Computed values

Formula; Space group; System; Functional; Remark; Calculated smallest direct gap [eV]; experimental value
BaSrTi2O6; Pmm2; -; PBEsol; -; 2.159; BaSrTi2O6 (alloy, Pm-3m): smallest direct gap = 3.96 eV (film, optical transmittance)
trigonal LiBSe2; P3m1, No. 156; -; r2SCAN; -; 0.392; -
monoclinic CdSnO3; C2/m, No. 12; +2.4% isotropic strain within the (100) plane; HSE06@PBE; -; 2.319; unstrained CdSnO3 (Pnma): optical gap = 3.0 eV (at an unstated temperature)
ordered Zn0.5Hg0.5Br2; -; sheet, +3.6% in-plane biaxial strain; SCAN; -; 2.260; -
trigonal GeBi2In2Se7; P-3m1, No. 164; -; rev-vdW-DF2; doubtful: the gap is so narrow that the bands may be crossed or inverted; 0.568; -
hexagonal WSeTe; P-6m2, No. 187; fixed TiSeTe cell; rev-vdW-DF2; doubtful: the gap is so narrow that the bands may be crossed or inverted; 0.211; -
hexagonal AlN; P-6m2, No. 187; -; PBE; -; 1.589; AlN (F-43m): smallest direct gap = 5.93 eV (film, spectroscopic ellipsometry)
ordered W0.5Mo0.5S2; -; sheet, +0.75% in-plane biaxial strain; GFN1-xTB (tight binding); -; 1.651; -
trigonal Cu2InGaO4; P-3m1, No. 164; +2.4% biaxial (10-10) strain at constant perpendicular cell length; PBE; doubtful: the gap is so narrow that the bands may be crossed or inverted; 0.598; -
ZrO2; P42/nmc; +1.2% uniaxial strain along [001]; HSE06@PBE; -; 6.214; ZrO2 (tetragonal, P42/nmc): smallest direct gap = 5.87 eV (film, nanostructure, 5 nm layers in Al2O3 nanolaminate, Al2O3 absorption subtracted, optical transmission and reflection)
orthorhombic ZrSe2; Pca21, No. 29; -; PBEsol; -; 0.721; ZrSe2 (P-3m1): smallest direct gap = 1.61 eV
rhombohedral ordered Ge1.5Si1.5N4; R3, No. 146; [0001] axis strained uniaxially by -1.2%; HSE06@PBE; -; 4.714; -